## B2NAs (P-4m2), +1% biaxial strain in the (110) plane, other dimensions held
GGA-PBEsol results
lowest zone-centre optic mode frequency (negative when imaginary): 306.2 cm⁻¹

## triclinic Zr₂N₂O (No. 1), uniaxial strain ε = -4.5% along [001]
CHGNet 0.3.0 (machine-learned potential) results
strain energy Es: 8.879 meV per atom
stress along the uniaxial loading direction (positive for tension): -4.967 GPa

## epsilon-HFeO₂
r²SCAN+rVV10 results
maximum site-projected spin moment: 3.951 μ_B
experiment: HFeO2 (α (goethite), Pnma): ordered moment 4 μB (for Fe)

## orthorhombic lanthanum aluminate (No. 74), under +1.12% shear between [100] and [010]
HSE06@PBE results
calculated band gap: 5.75 eV
experiment: unstrained LaAlO3 (perovskite, R-3c): band gap 5.6 eV

## CdCl2-type cobalt chloride (No. 166), uniaxial strain ε = +0.8% along [11-20]
HSE results
calculated band gap: 4.17 eV
experiment: unstrained CoCl2 (R-3m): optical gap 3.35 eV (single crystal, charge-transfer absorption edge)

## MgSiSe3 (Cm), at 1.5 GPa
rVV10 results
lattice parameter along the a axis: 14.28 Å
lattice parameter b: 3.624 Å
c: 9.329 Å
crystal density: 3.987 g/cm3
average nearest-neighbor distance ⟨dNN⟩: 2.419 Å
first-shell ⟨d⟩ at the Mg site: 2.653 Å

## ordered W₀.₅Mo₀.₅O₃, 2D slab, in-plane uniaxial ε = +2%, ⊥ shortest lattice translation
HSE06@PBE results
calculated band gap: 3.28 eV

## rhombohedral KSbN₂O₈ (No. 148)
GGA-PBE results
lattice parameter along the a axis: 4.611 Å
c: 24.09 Å
crystal density: 3.558 g/cm3
average nearest-neighbor distance ⟨dNN⟩: 1.553 Å
shortest N–X distance (X in the first shell): 1.244 Å
longest N bond length in the first coordination shell: 1.244 Å

## monoclinic Ti₆CN₅ (No. 10)
GFN1-xTB (tight binding) results
bulk modulus B: 241 GPa

## LiNbO3 (C2/m), +1.6% uniaxial strain along [010]
rev-vdW-DF2 results
calculated direct gap Eg,dir: 3.612 eV
experiment: unstrained LiNbO3 (R3c): smallest direct gap 4.0 eV (single crystal, 298 K, direct transition)

## niobium disulfide, 2D slab, uniaxial strain of +3% in the sheet plane, transverse to the shortest primitive vector, no Poisson relaxation
LDA results
E_vac − EF: 6.43 eV

## RbAgS (P4/nmm)
PBEsol+D3(BJ) results
lowest zone-centre optic mode frequency (negative when imaginary): 64.94 cm⁻¹

## SiC (Fmmm)
PET-MAD-S 1.6 (machine-learned potential) results
mean atomic volume: 11.4 Å³ per atom
experiment: SiC (R3m): volume 10.33 Å³/atom (diffraction)

## Cd2WMoO8 (P2), -1.2% uniaxial strain along [001]
GGA-PBE results
remark: doubtful: the k-points may have missed a band edge, or a crossing of bands
CBM effective mass: 1.60 m_0

## hexagonal Au₃Cd (No. 194)
PET-MAD-S 1.6 (machine-learned potential) results
mean atomic volume: 18.2 Å³ per atom
experiment: Au3Cd (P4/mmm): volume 17.46 Å³/atom (diffraction)

## In3Ga2As5 (I-4m2)
CHGNet 0.3.0 (machine-learned potential) results
mean atomic volume: 27.2 Å³ per atom